First-principles data

We ran DFT (r2SCAN) on Ga4AlN2As3 (space group R3m) (at 10 GPa) and found that its volume is 16.2 Å³/atom.
We ran PET-OMat-S (machine-learned potential) on tetragonal WCu$_8$ (space group I4/mmm, tetragonal) and found that its lowest optical phonon at the zone centre (negative if imaginary) is -63.82 cm⁻¹.
We ran MS1 on hexagonal CdCeCu$_2$ (space group P6$_3$/mmc, hexagonal) (remark: doubtful) and found that its spin polarisation near the Fermi level is 41.35 %.
When cubic La$_3$Au$_3$Sb$_4$ (space group I-43d, cubic) is calculated with DFT (PBEsol), the calculated band gap is 0.57 eV. When La3Au3Sb4 (I-43d) is measured, the band gap is 0.15 eV (polycrystal, optical reflectivity).
We ran optB88-vdW on tetragonal WNi$_8$ (space group I4/mmm, tetragonal) (remark: doubtful: it includes the strain energy of another functional's geometry) and found that its formation energy is -0.07 eV/atom.
We ran DFT (r2SCAN) on orthorhombic ordered In$_{0.2}$Ga$_{0.8}$P$_{0.4}$As$_{0.6}$ (space group Imm2, orthorhombic) and found that its electron effective mass is 0.07 m_e.
When monoclinic ordered Hf$_{1.5}$Zr$_{0.5}$O (space group C2/m, monoclinic) is calculated with rMS-RPBEl, the density of states within about 0.4 eV of the Fermi level is 0.386 states/eV per atom.
When tetragonal SrAu$_2$Sn$_2$ (space group P4/nmm, tetragonal) is calculated with DFT (r2SCAN), the density is 9.498 g/cm³, the mean distance to the nearest neighbour is 2.898 Å, the lattice constant a is 4.687 Å, the lattice constant c is 11.44 Å and the mean distance from the Sn site to its first shell of neighbours is 2.782 Å.
We ran PET-OMat-S (machine-learned potential) on monoclinic ordered GaSb$_{0.5}$As$_{0.5}$ (space group Cm, monoclinic) (Cm order with 54% unlike pairs) and found that its energy relative to the P3m1 order is -5.012 meV/atom.
When cubic Ba$_2$IrZnSe$_6$ (space group Fm-3m, cubic) is calculated with MACE-MPA-0 (machine-learned potential), the volume is 26.5 Å³/atom.
We ran r²SCAN+rVV10 on tetragonal Ta$_5$WTi$_4$ (space group P4/mmm, tetragonal) (at 3 GPa) and found that its volume is 16.9 Å³/atom.
We ran WC on tetragonal scheelite BiVO4 (space group I41/a) (-0.8% biaxial strain in the (001) plane) and found that its hole mass (harmonic mean over directions) is 1.221 m_e.